| crystal | space group | case | theory | remark | calculated band gap [eV] | measured |
|---|---|---|---|---|---|---|
| rhombohedral KSc2FeO6 | R-3 | - | HSE06 | - | 2.55 | - |
| tetragonal FeO2 | P42nm | -0.8% uniaxial deformation along [100] | HSE06 | - | 1.29 | - |
| monoclinic NiWO4 | P2/c | - | PBEsol+SOC | not the ground state | 0.52 | optical gap 3.0 eV (from a Tauc plot that assumes an indirect gap, at room temperature, by optical absorption, on a platelet of compacted powder) |
| tetragonal TaNb5Si4 | P4/m | - | HSE06 | - | 0.00 | - |
| hexagonal ZnS | - | +2% (10-10) biaxial strain, out-of-plane dimension fixed | MS2 | - | 2.33 | unstrained ZnS (2H, P63mc): band gap 3.91 eV (2 K, gap at Gamma) |
| monoclinic SnS2 | P21 | - | HSE06 | - | 2.63 | SnS2 (P-3m1): band gap 2.17 eV |
| PbGeSi6 | Cm | - | r2SCAN+SOC | doubtful: the gap is so narrow that the bands may be crossed or inverted | 0.08 | - |
| rhombohedral TlAlPAs | R3m | - | SG4 | - | 0.21 | - |
| SrCaO4 | C2 | -3% biaxial strain in the (001) plane | HSE06 | - | 5.07 | - |
| wolframite-type MgWO4 | P2/c | (001) biaxial strain, ε = -1% | rVV10 | - | 3.43 | unstrained MgWO4 (wolframite, monoclinic, P2/c): band gap 4.06 eV |
| rhombohedral Mg3CdGe8 | R-3m | - | HISS | - | 0.00 | - |
| monoclinic VBiO5 | C2/c | +1.5% (001) biaxial strain, out-of-plane dimension fixed | TASK | - | 1.40 | - |
| orthorhombic Li2AgCl3 | Immm | - | r2SCAN0 | - | 5.16 | - |
| W2Mo2GeSi7 | P4mm | - | LDA | - | 0.00 | - |
| orthorhombic K5RbAu4BrCl | Imm2 | - | HSE06 | - | 0.56 | - |
| orthorhombic CuAsS2 | Pnma | - | PBEsol | - | 0.60 | - |
| tetragonal Li5Cu3 | P4/mmm | using the Au5Cu3 cell parameters | HSE06 | - | 0.00 | - |
| Ga3P2As | P3m1 | +1.5% biaxial strain in the (0001) plane | LDA | - | 0.90 | - |
| rhombohedral RhNiSi4 | R-3m | - | HSE06 | - | 0.00 | - |
| trigonal SrCdSbH | P3m1 | - | HSE06 | - | 1.72 | - |
| Rb2TeO4 | I4/mmm | - | HSE06 | - | 2.98 | - |
| rhombohedral SrBi2Sc2O7 | R32 | - | AM05 | - | 3.58 | - |
| trigonal CsPbIrH6 | P3m1 | - | MN15-L | - | 2.29 | - |
| orthorhombic TiRhNiCu | Pmmm | - | HSE06 | - | 0.00 | - |